Computed values

Cl1 P1 S4 Zr1 [P-1, triclinic] by the RPA on formation and cohesion (on r2SCAN's orbitals) (remark: from hcp Zr) => E_f (RPA) -1.01 eV/atom
Ba2 Sn1 Te3 [P-3m1, trigonal] by the RPA on formation and cohesion (on r2SCAN's orbitals) (remark: from white Sn) => E_f (RPA) -1.44 eV/atom
Ga1 N5 Na1 Sc1 Zr2 [P3m1, trigonal] by the RPA on formation and cohesion (on r2SCAN's orbitals) (remark: from hcp Zr) => E_f (RPA) -1.39 eV/atom
Al2 Ga1 Ir4 [I4/mmm, tetragonal] by the RPA on formation and cohesion (on r2SCAN's orbitals) => E_f (RPA) -0.61 eV/atom, RPA atomization energy per atom 6.06 eV/atom
Mg1 N2 W1 [R3m, rhombohedral] by the RPA on formation and cohesion (on r2SCAN's orbitals) => E_f (RPA) -0.95 eV/atom, RPA atomization energy per atom 5.78 eV/atom
F1 O2 P1 [P21, monoclinic] by the RPA on formation and cohesion (on r2SCAN's orbitals) => E_f (RPA) -2.25 eV/atom, RPA atomization energy per atom 4.50 eV/atom
Au2 Ba1 O2 [I41/amd, tetragonal] by the RPA on formation and cohesion (on r2SCAN's orbitals) => E_f (RPA) -1.24 eV/atom, RPA atomization energy per atom 3.90 eV/atom
MgB2O4 [C2/c] by the RPA on formation and cohesion (on r2SCAN's orbitals) => E_f (RPA) -2.67 eV/atom, RPA atomization energy per atom 5.87 eV/atom
Li1 Rb2 S6 Sc3 [R-3m, rhombohedral] by the RPA on formation and cohesion (on r2SCAN's orbitals) => E_f (RPA) -1.99 eV/atom
Hf1 O8 Sr4 Ti1 [Pbam, orthorhombic] by the RPA on formation and cohesion (on r2SCAN's orbitals) (remark: from hcp Ti) => E_f (RPA) -3.30 eV/atom
Ca4 P2 Te1 [I-42d, tetragonal] by the RPA on formation and cohesion (on r2SCAN's orbitals) => E_f (RPA) -1.42 eV/atom, RPA atomization energy per atom 3.58 eV/atom
hexagonal BN by the RPA on formation and cohesion (on r2SCAN's orbitals) => E_f (RPA) -1.30 eV/atom, RPA atomization energy per atom 6.48 eV/atom; vs lab value: formation enthalpy = -254.4 kJ/mol (hexagonal, 298 K), cohesive energy = 6.6 eV per atom (hexagonal)
Ge1 Ni6 Sb1 [Fm-3m, cubic] by the RPA on formation and cohesion (on r2SCAN's orbitals) => E_f (RPA) -0.15 eV/atom, RPA atomization energy per atom 4.17 eV/atom
Ge1 Ir1 Y2 [P21/m, monoclinic] by the RPA on formation and cohesion (on r2SCAN's orbitals) => E_f (RPA) -0.91 eV/atom, RPA atomization energy per atom 5.83 eV/atom
Nb2 Si1 Sn2 Zr3 [Ima2, orthorhombic] by the RPA on formation and cohesion (on r2SCAN's orbitals) (remark: from hcp Zr and white Sn) => E_f (RPA) -0.62 eV/atom
C2 Hf1 Ta1 [R-3m, rhombohedral] by the RPA on formation and cohesion (on r2SCAN's orbitals) => E_f (RPA) -0.94 eV/atom, RPA atomization energy per atom 8.10 eV/atom
MgScHfTiO6 [R3] by the RPA on formation and cohesion (on r2SCAN's orbitals) (remark: from hcp Ti) => E_f (RPA) -3.42 eV/atom
VO2F [Cc] by the RPA on formation and cohesion (on r2SCAN's orbitals) => E_f (RPA) -2.42 eV/atom
ZrIn2 [I41/amd] by the RPA on formation and cohesion (on r2SCAN's orbitals) (remark: from hcp Zr and fcc In) => E_f (RPA) -0.37 eV/atom; vs lab value: formation enthalpy = -114.6 kJ/mol (298 K, drop solution calorimetry in liquid aluminium)
cubic SrF2 by the RPA on formation and cohesion (on r2SCAN's orbitals) => E_f (RPA) -4.19 eV/atom, RPA atomization energy per atom 5.19 eV/atom; vs lab value: formation enthalpy = -1216.3 kJ/mol (298 K), cohesive energy = 367.1 kcal/mol
Sc2S3 [R-3] by the RPA on formation and cohesion (on r2SCAN's orbitals) => E_f (RPA) -2.15 eV/atom, RPA atomization energy per atom 5.37 eV/atom; vs lab value: Sc2S3 (Fddd): formation enthalpy = -1171.5 kJ/mol (298 K), cohesive energy = 5.71 eV per atom (heats of formation)
Al1 Ga1 K2 S4 [I-4, tetragonal] by the RPA on formation and cohesion (on r2SCAN's orbitals) => E_f (RPA) -1.37 eV/atom
Ce3 Hf1 O8 [Pm-3m, cubic] by the RPA on formation and cohesion (on r2SCAN's orbitals) => E_f (RPA) -3.65 eV/atom
Ca2 S4 Sn1 [Cmmm, orthorhombic] by the RPA on formation and cohesion (on r2SCAN's orbitals) (remark: from white Sn) => E_f (RPA) -1.60 eV/atom
B2 C5 Li1 N1 [Pnma, orthorhombic] by the RPA on formation and cohesion (on r2SCAN's orbitals) => E_f (RPA) -0.35 eV/atom, RPA atomization energy per atom 6.23 eV/atom
Cu1 K1 Te1 [P63/mmc, hexagonal] by the RPA on formation and cohesion (on r2SCAN's orbitals) => E_f (RPA) -0.75 eV/atom
Ni6 Si1 V1 [P4/mmm, tetragonal] by the RPA on formation and cohesion (on r2SCAN's orbitals) => E_f (RPA) -0.27 eV/atom
Al2 B2 Ba1 O7 [R32, rhombohedral] by the RPA on formation and cohesion (on r2SCAN's orbitals) => E_f (RPA) -3.11 eV/atom, RPA atomization energy per atom 6.16 eV/atom
Br1 F3 Na1 Sb1 [R32, rhombohedral] by the RPA on formation and cohesion (on r2SCAN's orbitals) => E_f (RPA) -2.15 eV/atom, RPA atomization energy per atom 3.33 eV/atom
orthorhombic La2Ti2O7 [Cmc21, orthorhombic] by the RPA on formation and cohesion (on r2SCAN's orbitals) (remark: from hcp Ti) => E_f (RPA) -3.53 eV/atom
B6As [Cmcm] by the RPA on formation and cohesion (on r2SCAN's orbitals) (remark: from grey As) => E_f (RPA) -0.20 eV/atom
Al1 Be1 Rh2 [P4/mmm, tetragonal] by the RPA on formation and cohesion (on r2SCAN's orbitals) => E_f (RPA) -0.89 eV/atom, RPA atomization energy per atom 5.32 eV/atom